Simulation summary

According to MACE-MPA-0 (machine-learned potential), a (10-10)-oriented surface of Nb2AlC MAX phase (8.1-Å-thick slab) has a surface energy of 2.53 J m-2.
At the r²SCAN level, V2Fe2BiSb [#115] shows a computed bandgap energy of 0.57 eV.
At the RPBE level, a neutral S vacancy (site 1 of 4) in Cd5S4Se [R3m] (30-atom cell, from the pure elements) (remark: doubtful: it includes the strain energy of another functional's geometry) shows an E_form of 2.50 eV.
When ZnS (phase not stated) is measured, the ionisation energy is 7.5 eV. According to HSE06, a (11-20)-oriented surface of wurtzite zinc(II) sulfide [#186] (5.7-Å-thick slab) has an IP of 6.91 eV.
According to r2SCAN+rVV10, antimony at the tellurium position (SbTe) (site 4 of 4) in Mo4SSe3Te4 [#156] (1 out of 12) has a lattice constant a of 3.408 Å, a lattice parameter c of 26.84 Å, a mean dopant-site bond length (CN = 3) of 2.757 Å and a volume change per atom of -0.542 %.
According to PET-OMat-S (machine-learned potential), MnFe2CoNi2 [#10] has a Hill shear modulus of 62.23 GPa and a VRH-averaged elastic modulus E of 165.6 GPa.
At the GGA-PBEsol level, Au substituting for Mg in MgCd3S2Se2 [P3m1] (1 in 4) (remark: doubtful: the moment doesn't fit the electron count, so bands are partly filled on this k-mesh) shows a cell spin magnetic moment of 0.559 Bohr magnetons and a largest local magnetic moment (spin contribution) of 0.131 Bohr magnetons.
When TiCoSb (F-43m) is measured, a = 5.883 Å (C1b half-Heusler, X-ray powder diffraction). According to r²SCAN, half-Heusler TiCoSb [F-43m] has a lattice constant a of 5.856 Å.
According to PBE+rVV10L, a neutral tungsten-site vacancy (VW) (site 2 of 2) in WSiC2 [#156] (32-atom host supercell, chemical potentials taken from the elemental phases) (remark: doubtful: it includes the strain energy of another functional's geometry) has an E_form of 2.63 eV.
At the rev-vdW-DF2 level, a neutral tantalum-site vacancy (VTa) in TaNbS4 [#194] (36-atom host supercell, chemical potentials taken from the elemental phases) (remark: doubtful: it includes the strain energy of another functional's geometry) shows an E_form of 5.41 eV.
According to MACE-MPA-0 (machine-learned potential), BST 50/50 [#44] has an average volume per atom of 12.9 Å3/atom.
According to GGA-PBEsol, a neutral Ga vacancy in GaAlSb2 [Cm] (under -1% of biaxial strain in the (11-20) plane, 32-atom cell) has an average outward breathing displacement of the defect's nearest neighbours of -0.378 Å and a maximum change in position of a host atom of 0.413 Å.
At the PBE+D3 level, Ga2SbP [#115] shows an average volume per atom of 24.9 Å3/atom.
At the GGA-PBE level, a neutral Te-on-Cd antisite in MgCd2STe2 [I-4m2] (30-atom cell, from the pure elements) shows an E_form of 2.56 eV.
At the Stillinger-Weber (force field) level, Cd2Zn3S3Te2 [#160] (remark: without LO-TO splitting) shows a highest Γ-point phonon frequency of 437 1/cm.
According to GGA-PBEsol, a (001)-oriented surface of rock-salt sodium hydride (21.6-Å-thick slab) has an IP of 4.15 eV.
At the GGA-PBE level, a (100)-oriented surface of Li2AgAlN2 [#31] (8.0-Å-thick slab) (remark: doubtful: the cells may differ in a second way, such as a distortion that only some of them made, so their differences needn't come from the stated change) shows a computed smallest valence-to-conduction band gap at the same k-point of 1.204 eV.
According to HSE06@PBE, a (010)-oriented surface of hafnium zirconate [#11] (7.2-Å-thick slab) has an IP of 7.17 eV.
At the GGA-PBE level, a (001)-oriented surface of V4GaS8 [#216] (9.8-Å-thick slab) (remark: doubtful) shows a density of states within about 0.2 eV of the Fermi energy of 0.297 states/eV per atom and a spin polarization ratio near the Fermi energy of -60.33 %.
At the PET-OMAD-S (machine-learned potential) level, Hf3ZrGa2 [#42] shows a Hill shear modulus of 56.09 GPa, a VRH-averaged elastic modulus E of 143.7 GPa, a largest normal-mode wavenumber at the simulation cell's Brillouin-zone center of 231.5 1/cm, a mixing enthalpy with respect to I4/mcm Zr2Ga and I4/mcm Hf2Ga of -0.179 meV/atom, a Poisson's ratio from the Hill-averaged bulk and shear moduli of 0.281 and a polycrystalline longitudinal sound velocity of 4.092 km s⁻¹.
At the r²SCAN level, a (110)-oriented surface of fluorite-type cobalt disilicide [#225] (7.5-Å-thick slab) shows a density of states within about 0.2 eV of the Fermi energy of 0.591 states/eV per atom.
According to GGA-PBE, a (11-20)-oriented surface of zinc silicon nitride [#160] (7.7-Å-thick slab) has an electron affinity of 4.31 eV.
At the PET-OMat-S (machine-learned potential) level, scandium at the zirconium position (ScZr) (site 2 of 4) in Zr4PtPd3Si4 [#6] (1 out of 8) shows an energy of substitution of 0.05 eV.
At the GGA-PBE level, a (001)-oriented surface of HfTi2N3 [#71] (18.3-Å-thick slab) shows an electron work function of 3.22 eV.
According to HSE06, a 2D slab of BiSbI6 [#146] (2 monolayers) has a computed bandgap energy of 2.84 eV.
At the GGA-PBEsol level, N substituting for C (next to 4 Nb and 2 Ta) in TaNbC2 [P4/mmm] (1 in 16) shows a lattice constant a of 3.141 Å, a lattice parameter c of 4.442 Å, a mean dopant-site bond length (CN = 6) of 2.277 Å and a volume change per atom of -0.208 %.
At the PET-OMAD-S (machine-learned potential) level, Ga3Ge2 [#166] shows an average volume per atom of 18.1 Å3/atom.
According to r²SCAN, IrNi3Ge2Si2 [#6] has a density of states within about 0.4 eV of the Fermi energy of 0.297 states/eV per atom.
According to MACE-MPA-0 (machine-learned potential), a (100)-oriented surface of antimony tritelluride [#71] (4.3-Å-thick slab) has a surface energy of 0.15 J m-2.
At the GGA-PBEsol level, the (110) surface of NiSi2 [Fm-3m] (7.7 Å film) shows a density of states within about 0.2 eV of the Fermi energy of 0.271 states/eV per atom.
At the r²SCAN level, a (10-11)-oriented surface of elemental silver [#166] (4.9-Å-thick slab) shows a density of states within about 0.2 eV of the Fermi energy of 0.294 states/eV per atom.
At the GGA-PBEsol level, a (100)-oriented surface of Sr2HfSnO6 [#87] (5.7-Å-thick slab) shows an electron affinity of 2.49 eV.